Within r2SCAN meta-GGA, AlBP₂ [R3m] (-1% uniaxial deformation along [0001]) is found to have a volume of 15.9 Å³/atom. TiRuNiZn [Pmmm] was studied in r2SCAN meta-GGA, where its density equals 8.716 g/cm³, its mean distance to the nearest neighbour equals 2.532 Å, its lattice constant a equals 3.199 Å, its lattice constant b equals 3.924 Å, its lattice constant c equals 4.143 Å and its mean distance from the Ti site to its 14 nearest neighbours equals 2.743 Å. InSn [P4/mmm] was studied in r2SCAN meta-GGA, where its density of states within about 0.2 eV of the Fermi level equals 0.485 states/eV per atom and its mean Fermi velocity equals 11.94 10⁵ m/s. Within HSEsol, sodium thiophosphate [Pmn2₁] (using the Ag₃PS₄ cell parameters) is found to have a calculated smallest direct gap of 3.593 eV. When unstrained Na3PS4 (P-421c) is measured, the band gap is 4.05 eV (powder, UV-vis diffuse reflectance). Within r2SCAN meta-GGA, ZnHfN₂ [I4₁/amd] is found to have a volume of 11.3 Å³/atom. L21 TiRu₂Ge (under +3.6% shear between [110] and [001]) was studied in DFT (PBEsol), where its density of states within about 0.2 eV of the Fermi level equals 0.048 states/eV per atom, its energy relative to the unstrained cell equals 6.645 meV/atom and its shear stress equals 4.337 GPa. Within PBEsol+DMFT, PdPtSe₂ [Pmmm] (using the PdPtS₂ cell parameters) is found to have a largest lasting moment of a d shell in the paramagnet of 0.000 μB, a largest instantaneous moment of a d shell of 0.783 μB and a mass enhancement of the quasiparticles of 1.017. SrGa₂S₂Se₂ [Cccm] was studied in PBEsol+D3(BJ) (remark: doubtful: it includes the strain energy of another functional's geometry), where its formation energy equals -1.14 eV/atom. Within DFT (PBEsol), LuZr₃ [P4/mmm] is found to have a bulk modulus of 76 GPa. In₃AlGa₂Sb₆ [P31m] was studied in HSE06 hybrid DFT, where its calculated band gap equals 0.41 eV. In₂BAs₂Sb [Imm2] was studied in DFT-LDA, where its volume equals 24.0 Å³/atom. Sr2Ru2NiIrAs4 [C222] was studied in r2SCAN meta-GGA (remark: without LO-TO splitting), where its highest zone-center phonon frequency equals 276 cm-1.